FeCo5Te6 (R-3) was studied in PET-OMat-S (machine-learned potential), where its volume equals 17.4 Å³/atom. AlB3As4 (R3m) (at 4 GPa) was studied in hybrid DFT (HSE06), where its volume equals 15.2 Å³/atom. PbSn (R-3m) was studied in DFT (r2SCAN), where its volume equals 38.7 Å³/atom. Experimentally, unstrained MoS2 (R3m) has a volume of 17.73 Å³/atom (diffraction). 3R-molybdenum disulfide (+1% uniaxial strain along [0001]) was studied in GFN1-xTB (tight binding) (remark: doubtful: it relaxed to a cell whose proportions differ from the given one's by over 8%), where its volume equals 18.0 Å³/atom. Within DFT (PBEsol), MgHgTe2 (P3m1) (at 3 GPa) is found to have a volume of 31.8 Å³/atom. Within MS0, MgZrFe4 (F-43m) is found to have a volume of 13.7 Å³/atom. Within DFT (PBEsol), InBiTa2O8 (P-1) (+1.6% biaxial strain in the (001) plane) is found to have a volume of 12.9 Å³/atom. Within PET-MAD-S 1.6 (machine-learned potential), SrPtAs (P-6m2) is found to have a volume of 23.8 Å³/atom. Ba2PbSnSe3S (Pm) (+2% uniaxial strain along [001]) was studied in DFT (PBEsol), where its volume equals 30.8 Å³/atom. Within r2SCAN+D3(BJ), Hf3PtSe8 (P-3m1) (+0.8% biaxial strain in the (0001) plane) is found to have a volume of 24.6 Å³/atom. Within hybrid DFT (HSE06), Mg2HgSTe2 (Imm2) is found to have a volume of 30.5 Å³/atom. ZrWSe2Te2 (P2/m) was studied in vdW-DF3-opt2, where its volume equals 24.7 Å³/atom. NaIrTe2 (P63/mmc) was studied in hybrid DFT (HSE06), where its volume equals 26.0 Å³/atom. Within DFT (PBEsol), Cd2ZnSeTe2 (P3m1) is found to have a volume of 30.0 Å³/atom. Within BLYP, PdAuCu2 (R3m) is found to have a volume of 15.4 Å³/atom. Within AM05, NaLi3HfS4 (P-43m) is found to have a volume of 24.6 Å³/atom. AgAuIn4 (P4/mmm) was studied in DFT-LDA, where its volume equals 22.4 Å³/atom. Within HISS, Ca4SiGeO8 (F222) is found to have a volume of 13.4 Å³/atom. CaPb3Se4 (Cmmm) was studied in SCAN, where its volume equals 28.6 Å³/atom. Within SG4, La3Zn2 (Immm) is found to have a volume of 26.9 Å³/atom. Within DFT (r2SCAN), Sr2Na2NiO2Se2 (I4/mmm) (remark: doubtful) is found to have a volume of 19.0 Å³/atom. Within HSE03, MgTi5 (P-6m2) is found to have a volume of 17.9 Å³/atom. Within DFT (PBEsol), manganese copper nitride (Mn3CuN) (P-4m2) is found to have a volume of 10.5 Å³/atom. Within r2SCAN+D3(BJ), Mg3Sc6Hf2Ti (Cmmm) is found to have a volume of 22.5 Å³/atom.